Calculated properties

## CoCrPSi in No. 4
DFT (r2SCAN) results
bulk modulus: 169 GPa

## B6IrReW in No. 8
DFT (r2SCAN) results
bulk modulus: 314 GPa

## Os4ReTa5 in No. 166, NSP calculation
DFT (PBE) results
bulk modulus: 276 GPa

## CdO3Se in No. 62
DFT (r2SCAN) results
bulk modulus: 84 GPa

## PbSc2Se4 in No. 63
r²SCAN+rVV10 results
bulk modulus: 63 GPa

## BiMg7 in No. 187
DFT (PBE) results
bulk modulus: 38 GPa

## CrSi2 in P6422
DFT (PBE) results
bulk modulus: 196 GPa
observed: bulk modulus = 172 GPa (single crystal)

## NiAs-type SeTi
DFT (PBE) results
bulk modulus: 113 GPa